DFT results

PET-OMAD-S (machine-learned potential) gives MgInGe [F-43m] a C11 of 27.61 GPa, a C12 of 46.57 GPa and a C44 of -30.64 GPa. HSE gives Sr2AlTaO6 [P4/mmm] (under +3.6% shear between [001] and [100]) a calculated band-gap energy of 2.35 eV. PBE+U predicts that NaMnVO4 [Pnma] has a largest local spin magnetic moment μ_spin of 4.600 μB. MACE-MPA-0 (machine-learned potential) predicts that Ti3Mo3Co7 [R3m] (+0.75% biaxial strain parallel to (11-20)) has an atomic volume of 13.0 Å3/atom. In the lab, unstrained MnPS3 (C2/m) shows an ordered moment of 4.43 μB (for Mn, by neutron diffraction). rev-vdW-DF2 predicts that MnPS3 [C2/m] (under +5.4% shear between [010] and [100]) has a largest local spin magnetic moment μ_spin of 4.148 μB, a total energy per atom referenced to zero strain of 5.947 meV atom⁻¹ and a shear stress σs of 1.786 GPa. GGA-PBE predicts that Ti2MoGeSi5 [Cm] has an atomic volume of 14.4 Å3/atom. In the lab, unstrained ScAlO3 (Pnma) shows a volume of 9.30 Å³/atom (293 K, diffraction). rigid-ion Morse (force field) predicts that ScAlO3 [Cm] (-1.5% biaxial strain in the (100) plane) has an atomic volume of 11.1 Å3/atom. Measurements on WSe2 (P63/mmc) find a volume of 20.15 Å³/atom (diffraction). DFT-LDA gives 2H-WSe2 an atomic volume of 19.5 Å3/atom. GGA-PBE gives CuFeCoAu [Pmm2] (+1.6% (001) biaxial strain, out-of-plane dimension fixed) (remark: doubtful) a total energy per atom referenced to zero strain of 5.410 meV atom⁻¹. Experimentally, CuInSe2 (chalcopyrite, I-42d) has a band gap of 1.02 eV (approximate). PBEsol0 gives CuInSe2 [P-4m2] a calculated band-gap energy of 0.82 eV. GGA-PBEsol gives SnZn4SSe4 [C2/m] a D_calc of 6.236 g/cc, a mean nearest-neighbor separation of 2.579 Å, a cell length a of 12.54 Å, a cell parameter along the b axis of 3.793 Å, a c-axis length of 9.371 Å and a β (conventional cell) of 119.6 °. GGA-PBE predicts that CuPt-ordered GaAs0.5Sb0.5 has an atomic volume of 27.0 Å3/atom. Experiment gives VS (Pnma) a = 5.854, b = 3.31, c = 5.825 Å (diffraction, on the paper's own axes). Experiment gives VS (hexagonal, P63/mmc) a density of 4.89 g/cm³ (theoretical density). GGA-PBE predicts that VS [Pnma] has a cell length a of 5.836 Å, a cell parameter along the b axis of 3.209 Å, a c-axis length of 5.796 Å, a D_calc of 5.079 g/cc and a mean nearest-neighbor separation of 2.329 Å. PET-MAD-S 1.6 (machine-learned potential) predicts that HgZn2Sn3P6 [P-4m2] (remark: without LO-TO splitting) has a highest optical phonon frequency at Γ of 348 cm⁻¹. GGA-PBEsol predicts that BaSrTi2O6 [Cm] (-1.5% uniaxial strain along [010]) has a cell length a of 8.009 Å, a cell parameter along the b axis of 7.737 Å, a c-axis length of 3.953 Å, a D_calc of 5.649 g/cc, a mean nearest-neighbor separation of 2.050 Å and a minimum first-shell coordination distance d_min of Ti of 1.858 Å. GGA-PBEsol gives ordered Sn0.5Ge0.5 [F-43m] a calculated band-gap energy of 0.00 eV.